Cs2Ag2ZrSe4 (space group C2)
functional: DFT-PBEsol
atomic volume: 30.6 Å3/atom

cobalt(III) chloride (space group C2/m)
functional: rev-vdW-DF2
atomic volume: 19.8 Å3/atom

Co5Ni2Ge4 (space group P3m1)
functional: DFT-PBEsol
atomic volume: 11.8 Å3/atom

LaBiS (space group P4/nmm), (001)-plane biaxial strain: -2.4%
functional: DFT-r2SCAN
atomic volume: 27.1 Å3/atom

ordered PbSnSe1.5Te0.5 (space group P4mm)
functional: PET-OMAD-S (machine-learned potential)
atomic volume: 28.9 Å3/atom

Ga8Pb (space group I4/mmm)
functional: SevenNet-l3i5 (machine-learned potential)
atomic volume: 20.7 Å3/atom

Li3TaO4 (space group Pmma)
functional: DFT-PBEsol
atomic volume: 10.1 Å3/atom
measured: Li3TaO4 (C2/c): volume 9.43 Å³/atom (293 K, diffraction)

Pd12InSn2 (space group I4/m)
functional: DFT-r2SCAN
atomic volume: 15.8 Å3/atom